Calculated properties

Ag3BaTa3O10 [Fmm2] by PBE -> formation energy -2.15 eV/atom
La2Pt2Sb [P4/mbm] by r2SCAN -> bulk modulus 92 GPa, shear modulus 26 GPa, Young's modulus 71 GPa
Pt2AcO4 [I41/a] by PBEsol -> density 11.91 g/cm³, states at Fermi level 0.69 per eV per atom
niobium nickel phosphide (Nb<sub>4</sub>NiP) [I422] by r2SCAN -> net magnetic moment 0.00 μB/atom
alpha-nickel monosulfide [P6<sub>3</sub>/mmc] by r2SCAN -> net magnetic moment 0.00 μB/atom
R8 Si [R-3] by PBE -> density 2.56 g/cm³, energy above competing phases 160 meV/atom, cohesive energy 4.40 eV/atom, states at Fermi level 0.05 per eV per atom; vs measured: Si (Fd-3m): cohesive energy = 446 kJ/mol (0 K); Si (phase not stated): density = 2.33 g/cm³ (77 K)
cesium lithium zinc chloride (Cs<sub>2</sub>Li<sub>5</sub>Zn<sub>2</sub>Cl<sub>11</sub>) [R3], compare: mixture by PBEsol -> volume in PBEsol 26.80 Å³ per atom, formation energy in PBEsol -1.703 eV per atom
K3AlH6 [I4/mmm] by r2SCAN -> volume 15.4 Å³/atom
lithium chromium molybdenum oxide (Li<sub>5</sub>Cr<sub>8</sub>Mo<sub>3</sub>O<sub>19</sub>) [P1] by PBE0 -> volume 9.7 Å³/atom
KNa2Sb [Fm-3m] by r2SCAN+rVV10 -> net magnetic moment 0.00 μB/atom
CsAgF3 perovskite [I4/mcm] by HSE06 -> volume 18.8 Å³/atom; vs measured: volume = 17.94 Å³/atom (diffraction)
silver bismuth ditelluride (AgBiTe<sub>2</sub>) [P-3m1] by r2SCAN+rVV10 -> formation energy -0.17 eV/atom